Computed values

Task: estimate the DFT (PBE) result for PbCaSn2O6 [P4/mmm].
Answer: crystallographic density D_x 7.029 g/cm^3, avg. NN distance r_NN 2.207 angstrom, unit-cell edge length a 4.093 angstrom, cell length c 8.189 angstrom and average nearest-neighbor distance at the 12-coordinate Pb site 2.932 angstrom

Task: estimate the PBE+D3(BJ) result for W3PtS2Se6 [No. 156] (+4.5% shear strain between [1-100] and [0001]).
Answer: avg. NN distance r_NN 2.499 angstrom, min. Pt–1NN distance 2.545 angstrom and longest Pt bond length in the first coordination shell 2.562 angstrom

Q: What does B3LYP give for ZrSnS2Se2 [No. 156]?
A: The calculated direct gap E_g,dir is 2.438 eV.

Q: What does HSE06 hybrid DFT give for a sheet of ScBiSe2Te (remark: doubtful)?
A: The electron affinity (EA) is 4.06 eV.

Task: estimate the DFT (PBEsol) result for V3Fe3Co2 [No. 115].
Answer: D(E) averaged from about 0.2 eV below to about 0.2 eV above E_F 0.884 states/eV per atom, spin polarization near E_F 6.45 % and largest on-site spin moment 2.265 Bohr magnetons

Q: What does r2SCAN meta-GGA give for fluorite calcium difluoride?
A: The electron effective mass is 0.56 m_e.

Q: What does DFT (PBEsol) give for B2 cobalt monoaluminide [No. 221] (on the lattice of CoFe) (remark: doubtful)?
A: The Fermi velocity averaged over the Fermi surface is 2.997 10⁵ m/s.

Q: What does DFT (PBEsol) give for MgCo6Ge6 [P6/mmm] (+3.6% uniaxial strain along [11-20], other dimensions held)?
A: The calculated energy band gap is 0.00 eV.

Q: What does HSE06@PBE give for Sn5S9Se [P3m1]?
A: The calculated direct gap E_g,dir is 1.929 eV.

Q: What does DFT (PBE) give for Au3Cu5Sn8 [No. 6] (remark: doubtful: it includes the strain energy of another functional's geometry)?
A: The formation enthalpy is -0.04 eV/atom.

Q: What does DFT (PBEsol) give for Pd5PtGe3 [No. 38]?
A: The D(E) averaged from about 0.2 eV below to about 0.2 eV above E_F is 0.238 states/eV per atom.

Task: estimate the rev-vdW-DF2 result for TiMo2ReS8 [No. 187] (+4.5% shear strain between [11-20] and [1-100]).
Answer: energy difference ΔE with respect to the unstrained lattice 4.989 meV atom⁻¹ and σ_shear 2.097 GPa

Task: estimate the WC result for La2TiVO6 [No. 225].
Answer: D(E) averaged from about 0.2 eV below to about 0.2 eV above E_F 0.403 states/eV per atom, spin polarization near E_F 24.57 % and largest on-site spin moment 1.232 Bohr magnetons

Q: What does DFT-LDA give for Ti4CdSnC2 [No. 187] (+2.4% biaxial strain in the (0001) plane)?
A: The ε_zz (z normal to the (0001) plane) is -1.227 %.

Task: estimate the r2SCAN meta-GGA result for Mn2SSe [No. 187] (at 5 GPa) (remark: doubtful: the result may owe much to the strain of another method's geometry).
Answer: calculated energy band gap 0.00 eV

Task: estimate the Tersoff (force field) result for zinc-blende ZnO (+2% biaxial strain in the (111) plane, other dimensions held).
Answer: energy difference ΔE with respect to the unstrained lattice 9.289 meV atom⁻¹ and half-trace of the in-plane stress tensor (compression negative) 6.064 GPa

In the lab, Rb2PtI6 (Fm-3m) shows an optical gap of 1.33 eV (powder).
Q: What does HSE06@PBE give for Rb2PtI6 [Fm-3m]?
A: The calculated direct gap E_g,dir is 1.146 eV.

Q: What does rev-vdW-DF2 give for PbGe2C [No. 156] (at 1 GPa)?
A: The unit-cell edge length a is 3.237 angstrom, the cell length c is 8.524 angstrom, the crystallographic density D_x is 7.823 g/cm^3, the avg. NN distance r_NN is 2.240 angstrom, the min. C–1NN distance is 1.956 angstrom and the longest C bond length in the first coordination shell is 1.956 angstrom.

Task: estimate the PET-OMat-S (machine-learned potential) result for MnFe2 [P-3m1].
Answer: single-crystal elastic constant C44 51.27 GPa, isotropic Poisson ratio (VRH) 0.174, polycrystalline longitudinal elastic wave velocity v_l 4.102 km/s, transverse elastic wave velocity in the polycrystal 2.577 km/s and Debye temperature from elastic constants 380.0 K

Task: estimate the DFT-LDA result for Pb2AlNbO6 [No. 25] (-0.75% biaxial strain in the (001) plane).
Answer: directionally averaged hole effective mass (harmonic mean) 0.423 m_e, energy difference ΔE with respect to the unstrained lattice 1.530 meV atom⁻¹ and half-trace of the in-plane stress tensor (compression negative) -2.518 GPa

Q: What does LAK give for Fe2CoMn [No. 166]?
A: The D(E) averaged from about 0.2 eV below to about 0.2 eV above E_F is 0.579 states/eV per atom, the Fermi velocity averaged over the Fermi surface is 4.314 10⁵ m/s, the spin polarization near E_F is -31.91 % and the largest on-site spin moment is 2.795 Bohr magnetons.

Task: estimate the r2SCAN meta-GGA result for Ba2AlTaO6 (barium aluminum tantalate) [No. 225].
Answer: Debye temperature from elastic constants 527.7 K

Q: What does r2SCAN meta-GGA give for YScIn2N4 [No. 166]?
A: The formation enthalpy is -1.01 eV/atom.

Task: estimate the MACE-MPA-0+D3(BJ) (machine-learned potential) result for wurtzite gallium(III) nitride (+3% biaxial strain in the (11-20) plane).
Answer: lowest ω_opt(Γ) (< 0 if imaginary) 133.9 cm^-1

Task: estimate the SCAN result for a sheet of HfSn3S4Se4 (remark: doubtful).
Answer: electron affinity (EA) 5.81 eV

Task: estimate the MACE-MPA-0 (machine-learned potential) result for Ba10InAl10Pb [No. 25].
Answer: arithmetic mean of the Voigt and Reuss shear moduli 17.41 GPa, isotropic Young's modulus in the Voigt–Reuss–Hill (VRH) scheme 43.60 GPa, isotropic Poisson ratio (VRH) 0.252, polycrystalline longitudinal elastic wave velocity v_l 3.412 km/s, transverse elastic wave velocity in the polycrystal 1.964 km/s and Debye temperature from elastic constants 202.7 K

Q: What does PET-OMat-S (machine-learned potential) give for WRuN2 [P63/mmc]?
A: The arithmetic mean of the Voigt and Reuss shear moduli is 79.63 GPa, the isotropic Young's modulus in the Voigt–Reuss–Hill (VRH) scheme is 218.5 GPa, the single-crystal elastic constant C11 is 506.0 GPa, the single-crystal elastic constant C12 is 207.1 GPa, the single-crystal elastic constant C13 is 162.5 GPa and the single-crystal elastic constant C33 is 486.5 GPa.

Q: What does optB88-vdW give for Mo2SSe3 [No. 31] (-0.8% biaxial strain in the (001) plane)?
A: The calculated energy band gap is 0.86 eV.

Q: What does DFT (PBE) give for SnCdTe2 [No. 166]?
A: The V/N is 31.0 A^3/atom.

Q: What does DFT (PBEsol) give for YScN2 [No. 123]?
A: The lowest ω_opt(Γ) (< 0 if imaginary) is -146.8 cm^-1.

Q: What does r2SCAN meta-GGA give for Li2Pb [No. 227] (remark: doubtful: it includes the strain energy of another functional's geometry)?
A: The formation enthalpy is -0.16 eV/atom.

Task: estimate the DFT (PBE) result for Ti3Nb [No. 44] (-3% biaxial strain in the (100) plane, other dimensions held).
Answer: avg. NN distance r_NN 2.675 angstrom, min. Ti–1NN distance 2.660 angstrom and longest Ti bond length in the first coordination shell 2.952 angstrom